According to DFT (r2SCAN), Cu3Ge (Fm-3m) has a volume per atom of 12.4 A^3/atom.
At the DFT (r2SCAN) level, Nb4OsGe3 (#140) shows a volume per atom of 16.1 A^3/atom.
At the hybrid DFT (HSE06) level, Ca3YAlGeTe2O14 (#12) shows a volume per atom of 11.6 A^3/atom.
At the DFT (r2SCAN) level, Sr2Al (C2/m) shows a volume per atom of 42.3 A^3/atom.
At the DFT (r2SCAN) level, ZrO(O2) (#11) shows a volume per atom of 11.8 A^3/atom.
According to r²SCANh, LiTiOF3 (#7) has a volume per atom of 10.7 A^3/atom.
When Al2Ge2O7 (C2/c) is measured, the volume is 11.39 Å³/atom (diffraction). At the DFT (r2SCAN) level, Al2Ge2O7 (#10) shows a volume per atom of 9.6 A^3/atom.
At the DFT (r2SCAN) level, Cd4Te3S (#156) shows a volume per atom of 32.6 A^3/atom.